Simulation summary

DFT-LDA gives InGaAlAs₃ (indium gallium aluminum arsenide) (P3m1) a volume of 24.0 Å³/atom.
GFN1-xTB (tight binding) gives MoW₃S₄Se₄ (Cm) ([001], [010] shear strain component = +1.5%) an energy relative to the unstrained cell of 0.946 meV/atom and a shear stress of 1.125 GPa.
DFT (PBE) predicts that Al₄PAs₃ (Amm2) (in the Ga₄PAs₃ lattice) has a mean electron mass of 0.31 m_e.
DFT (PBEsol) gives In4AlBN6 (P3m1) (at 16 GPa) a change in volume of -8.517 %.
DFT (PBEsol) gives Hf3VN4 (Pm-3m) (on the lattice of Hf3TiN4) (remark: doubtful: the run may have ended in a false, metastable or unconverged electronic or spin state) a net moment of 0.00 μB/atom.
DFT (PBE) predicts that MgCdSTe (R3m) (+1% biaxial strain in the (11-20) plane) has a lattice constant a of 4.373 Å, a lattice constant c of 21.78 Å, a density of 4.131 g/cm³, a mean distance to the nearest neighbour of 2.635 Å, a shortest distance from Te to its first shell of neighbours of 2.794 Å and a longest distance from Te to its first shell of neighbours of 2.843 Å.
DFT (PBE) predicts that TiWO₅ (titanium tungsten oxide) (Pmc2₁) (+2% equibiaxial strain in (001)) has a lattice constant a of 3.562 Å, a lattice constant b of 5.685 Å, a lattice constant c of 11.85 Å, a density of 4.313 g/cm³, a mean distance to the nearest neighbour of 1.819 Å and a shortest distance from W to its first shell of neighbours of 1.750 Å.
GFN1-xTB (tight binding) gives Co₃PdSi₄ (cobalt palladium silicide) (R3) a volume of 12.3 Å³/atom.
DFT-LDA gives ZnGeN2 (R3m) a shear modulus (Hill average) of 84.66 GPa, a Young's modulus (Hill average) of 219.1 GPa, an elastic constant C11 of 311.7 GPa, an elastic constant C12 of 126.2 GPa, an elastic constant C13 of 93.94 GPa and an elastic constant C33 of 344.8 GPa.
WC gives NbMoN₂ (niobium molybdenum nitride) (P-3m1) (+2% equibiaxial strain in (11-20)) a density of states within about 0.2 eV of the Fermi level of 0.420 states/eV per atom.
DFT (PBEsol) predicts that intermetallic CoAuCu₂Sn₄ (P2/m) has a shortest distance from Au to its first shell of neighbours of 2.588 Å and a longest distance from Au to its first shell of neighbours of 2.780 Å.
DFT-LDA gives orthorhombic MgGeN₂ a theoretical smallest direct gap of 2.893 eV. Experimentally, MgGeN2 (Pna21) has a band gap of 4.28 eV (film, optical transmittance).
r2SCAN meta-GGA predicts that Hf3N2O3 (Cmcm) (+0.75% uniaxial strain along [001]) has a lattice constant a of 4.012 Å, a lattice constant b of 10.45 Å, a lattice constant c of 10.56 Å, a density of 9.169 g/cm³, a mean distance to the nearest neighbour of 2.078 Å and a shortest distance from O to its first shell of neighbours of 2.056 Å.
DFT (PBE) predicts that ZnSn₂SeTe₂ (P-3m1) has an energy of formation of -0.28 eV/atom.
DFT (PBEsol) gives HfV (P-6m2) (at 20 GPa) a lattice constant a of 2.824 Å, a lattice constant c of 4.517 Å, a density of 12.21 g/cm³, a mean distance to the nearest neighbour of 2.786 Å, a shortest distance from V to its first shell of neighbours of 2.786 Å and a longest distance from V to its first shell of neighbours of 2.824 Å.
HSE03 gives HfZrO4 (R-3m) (at 6 GPa) a theoretical smallest direct gap of 5.067 eV.
DFT (PBEsol) gives Zr₆TiTe₂ (zirconium titanium telluride) (P-62m) (in the Zr₆NiTe₂ lattice) a density of states within about 0.2 eV of the Fermi level of 0.736 states/eV per atom.
DFT (PBEsol) gives Cu₂O (copper oxide) (Pn-3m) (-1.2% equibiaxial strain in (001)) an energy relative to the unstrained cell of 0.636 meV/atom.
LDA (VWN) gives intermetallic TaMoW₂ (Pmmm) a density of states within about 0.2 eV of the Fermi level of 0.418 states/eV per atom and a mean Fermi velocity of 7.547 10⁵ m/s.
WC gives HfNb₅N₆ (hafnium niobium nitride) (Cmmm) an energy of formation of -1.52 eV/atom.
DFT (PBEsol) predicts that SiGeN₂O (P2₁) (+2% equibiaxial strain in (100)) has a lattice constant a of 5.333 Å, a lattice constant b of 5.087 Å, a lattice constant c of 5.498 Å, a density of 3.621 g/cm³, a mean distance to the nearest neighbour of 1.705 Å and a shortest distance from N to its first shell of neighbours of 1.742 Å.
r2SCAN meta-GGA gives Cu₃BiS₃ (copper bismuth sulfide) (P2₁2₁2₁) (-3.6% equibiaxial strain in (100)) a mean electron mass of 0.49 m_e.
DFT (PBEsol) predicts that luzonite Ga₃AlAs₄ (P-43m) has a theoretical smallest direct gap of 0.748 eV. Measurements on Ga0.75Al0.25As (alloy, F-43m) find a band gap of 1.81 eV (film, 300 K, direct, reflectivity).
DFT (PBEsol) predicts that Zr₃Ge₃N₈ (R3) (+1% equibiaxial strain in (0001)) has a volume of 12.7 Å³/atom.